Computed values

Within DFT-PBEsol, CoMnPdPt (space group Pmm2) (-1.5% strain along [100], no Poisson relaxation) is found to have a D(E) averaged from about 0.4 eV below to about 0.4 eV above E_F of 1.030 states/eV per atom and a largest atomic spin magnetic moment of 3.515 Bohr magnetons.
Within DFT-PBEsol, CuAu-ordered AsGa2P (space group P-4m2) (+2% isotropic strain within the (100) plane) is found to have a mean atomic volume of 22.0 Å^3/atom.
Within DFT-PBE, Ag3Mo2Ru3 (space group Amm2) (shear strain of +5.4% between the [001] and [010] directions) is found to have a calculated VBM–CBM gap of 0.00 eV.
BSc3Sn (space group Pm-3m) was studied in DFT-PBEsol, where its mean atomic volume equals 19.5 Å^3/atom. In the lab, it shows a volume of 19.10 Å³/atom (diffraction).
Mo3Nb (space group R-3m) was studied in DFT (r2SCAN), where its D(E) averaged from about 0.2 eV below to about 0.2 eV above E_F equals 0.465 states/eV per atom and its average band velocity magnitude at E_F equals 7.666 10⁵ m/s.
InN3ScY (space group P3m1) (-3% isotropic strain within the (0001) plane) was studied in DFT-PBE (remark: without LO-TO splitting), where its ω_max(Γ) equals 608 cm⁻¹.
Hg5Se4Te (space group I-4m2) (+1% uniaxial strain parallel to [001]) was studied in DFT-PBEsol, where its a equals 4.395 Å, its lattice constant c equals 31.05 Å, its crystal density equals 8.009 g/cc, its average nearest-neighbor distance equals 2.679 Å, its minimum first-shell coordination distance d_min of Te equals 2.791 Å and its longest Te–neighbour distance in the first coordination sphere equals 2.791 Å.
Within MACE-MPA-0 (machine-learned potential), Cu4P10Pb (space group R3m) is found to have a C44 of 27.07 GPa, a Poisson's ratio ν_H in the Hill approximation of 0.354, a polycrystalline longitudinal sound velocity of 5.047 km s⁻¹, a S-wave velocity of the polycrystalline material of 2.402 km s⁻¹ and a Debye characteristic temperature from elastic data of 303.1 K.